orthorhombic SrScS2 (space group #74), P-1 configuration by PET-OMat-S (machine-learned potential) -> energy relative to the R-3m order 72.57 meV/atom
tetragonal Lu2FeO4 (space group #139) by PBEsol+SOC -> magnetic moment 0.35 μB/atom
orthorhombic Li2SnSe2Te (space group #36), at p = 0.5 GPa by r2SCANh -> calculated smallest direct gap 2.682 eV
C14H4S12 (space group P-1), +3% uniaxial strain along [010] by HSE06+D3 (remark: doubtful: the cells may differ in a second way, such as a distortion that only some of them made, so their differences needn't come from the stated change) -> calculated smallest direct gap 2.141 eV, energy relative to the unstrained cell 0.488 meV/atom, uniaxial stress, positive in tension 0.265 GPa
CdMg4S3Te2 (space group Imm2) by DFT (r2SCAN) -> hole mass (harmonic mean over directions) 0.603 m_e
PdTeBr (space group C2/m) by CAM-B3LYP -> calculated band gap 3.65 eV
Ba2AgSbO6 (space group I4/m) by SCAN0 -> calculated smallest direct gap 3.152 eV
tetragonal Ba2ScTaO6 (space group #123) by HSE03 -> calculated band gap 2.10 eV [measured: Ba2ScTaO6 (Fm-3m): band gap 4.66 eV (powder, diffuse reflectance)]
Ga3AlTeSe3 (space group P3m1), +1.5% biaxial strain in the (0001) plane by r2SCANh -> calculated band gap 1.17 eV
trigonal Ca3Y2MoO9 (space group #164) by GW (G0W0@r2SCAN) -> calculated band gap 3.65 eV
Li3Mg (space group Fm-3m), on the lattice of Li3Tl by DFT (PBEsol) -> elastic constant C44 17.39 GPa, Poisson's ratio (Hill average) 0.374
monoclinic MnTi2Se4 (space group #12), parallel magnetic moments by DFT (PBEsol) -> magnetic moment 0.50 μB/atom
SrZnBiF (space group P4/nmm), +1.5% biaxial strain in the (001) plane by DFT (r2SCAN) -> lattice constant a 4.434 Å, lattice constant c 9.377 Å, density 6.863 g/cm³, mean distance to the nearest neighbour 2.676 Å, shortest distance from Sr to its first shell of neighbours 2.541 Å, longest distance from Sr to its first shell of neighbours 2.541 Å
orthorhombic Pt3Rh3Al2 (space group #47) by rev-vdW-DF2 -> calculated band gap 0.00 eV
rhombohedral Cd2Hg5S4Se3 (space group #160) by PET-OMat-S (machine-learned potential) -> bulk modulus 46 GPa
orthorhombic Hg3Ag (space group #25), using the Au3Ag cell parameters by HISS -> calculated band gap 0.00 eV
orthorhombic CdGe2ZnO4 (space group #65) by DFT (r2SCAN) -> density of states within about 0.2 eV of the Fermi level 0.050 states/eV per atom
tetragonal CoPt6Sn (space group #123) by AM05 -> volume 15.0 Å³/atom
orthorhombic LiSb3O4Br2 (space group #38), +2% (100) biaxial strain by DFT (r2SCAN) -> hole mass (harmonic mean over directions) 1.027 m_e, energy relative to the unstrained cell 5.320 meV/atom, mean in-plane stress, positive in tension 2.287 GPa
CaAl2As2 (space group R-3m) by DFT (LDA) (remark: without LO-TO splitting) -> highest zone-center phonon 435 cm-1
tetragonal PrRhNiSnSb (space group #129) by PBEsol+SOC -> magnetic moment 0.45 μB/atom
triclinic C14H16Cl2N2O6 (space group #2), -2.4% (100) biaxial strain by DD-r2SCANH -> calculated band gap 4.06 eV
cubic CoPd7 (space group #225) by WC (remark: doubtful: the cell isn't fully relaxed) -> volume 14.2 Å³/atom
Mg2HfBiO6 (space group R3) by SevenNet-0 (machine-learned potential) (remark: without LO-TO splitting) -> highest zone-center phonon 616 cm-1
hexagonal Sc2NbB6 (space group #191) by PET-OMAD-S (machine-learned potential) -> volume 9.4 Å³/atom
rhombohedral Hg3Be2S5 (space group #160), -2% [0001] uniaxial strain by DFT (r2SCAN) -> mean transverse strain 0.842 %
monoclinic Pd8AuGe2 (space group #12), -3% (001) biaxial strain by DFT (PBEsol) -> density of states within about 0.4 eV of the Fermi level 0.478 states/eV per atom, energy relative to the unstrained cell 17.93 meV/atom, mean in-plane stress, positive in tension -5.902 GPa
tetragonal TaRu2Al5 (space group #139), at p = 6 GPa by hybrid DFT (HSE06) -> density of states within about 0.2 eV of the Fermi level 0.484 states/eV per atom, shear modulus (Hill average) 105.8 GPa, Young's modulus (Hill average) 265.5 GPa, elastic constant C11 343.9 GPa, elastic constant C12 107.4 GPa, elastic constant C13 121.5 GPa
orthorhombic GeSiC (space group #46), at p = 9 GPa by r2SCAN+rVV10 -> calculated band gap 0.00 eV
cubic PtAg3 (space group #221) by hybrid DFT (HSE06) -> longitudinal speed of sound in a polycrystal 3.714 km/s, transverse speed of sound in a polycrystal 1.761 km/s, elastic Debye temperature 230.2 K
cubic Sc2Ti2O7 (space group #227) by DFT (PBEsol) -> volume 10.6 Å³/atom
rhombohedral ordered In0.8Ga0.2Sb (space group #166) by DFT (PBEsol) -> formation energy 0.01 eV/atom